| Crystal | Space group | System | Functional | Remark | Result | experimental value |
|---|---|---|---|---|---|---|
| In4P3Sb | R3m | neutral P vacancy (site 3 of 3), 32-atom cell, from the pure elements | SevenNet-l3i5 (machine-learned potential) | - | E_form 1.25 eV | - |
| YAlGeO5 | Pbam, #55 | - | PBEsol | - | enthalpy of formation -2.85 eV atom⁻¹ | - |
| ScGaN2 | C2/m | (010) surface, 7.7 Å film | HSE12s | doubtful: the cell's symmetry or starting geometry may have kept it from a lower structure | valence band maximum below the vacuum level 4.59 eV | - |
| MnPbTeO6 | P312, #149 | (11-20) surface plane, d_slab = 7.7 Å | HISS | not the ground state | computed energy gap 3.21 eV | - |
| SrPtGa3 | C2/c, #15 | Si(Ga) (5-fold site), site fraction 1/18 | r2SCAN | - | density of states within about 0.4 eV of the Fermi energy 0.308 states/eV per atom | - |
| orthorhombic CaTiO3 | Pnma | Ta substituting for Ti, 1 in 8 | PBEsol | - | ΔE_sub 0.75 eV | - |
| TiNbMoAl | P4mm, #99 | - | HISS | - | density of states within about 0.4 eV of the Fermi energy 0.352 states/eV per atom | - |
| In4HgSe3 | Pmn2_1, #31 | (010) surface plane, d_slab = 8.0 Å | PBEsol | - | valence band maximum below the vacuum level 4.11 eV | - |
| γ-TeO2 | P2_12_12_1, #19 | (100) surface plane, d_slab = 8.6 Å | r²SCAN+D4 | - | computed minimum direct band gap 3.088 eV | bulk TeO2 (alpha-TeO2 (paratellurite), P41212): smallest direct gap 3.79 eV (powder, diffuse reflectance spectroscopy) |
| ScGa2CrO6 | R3, #146 | - | PET-OMat-S (machine-learned potential) | - | elastic stiffness coefficient c44 76.67 GPa; highest Γ-point phonon frequency of the simulation cell 634.8 1/cm; Poisson's ratio from the Hill-averaged bulk and shear moduli 0.306; speed of sound (longitudinal, polycrystalline) 7.467 km s⁻¹; S-wave velocity of the polycrystalline material 3.951 km s⁻¹; Debye temperature from elastic constants 597.6 K | - |
| BaSrAgBi | F-43m, #216 | (110) surface plane, d_slab = 5.7 Å | r2SCAN | - | conduction band minimum below the vacuum level 2.55 eV | - |
| Ni3GaTe2 | P6_3/mmc, #194 | - | rVV10 | - | bulk modulus B0 55 GPa | - |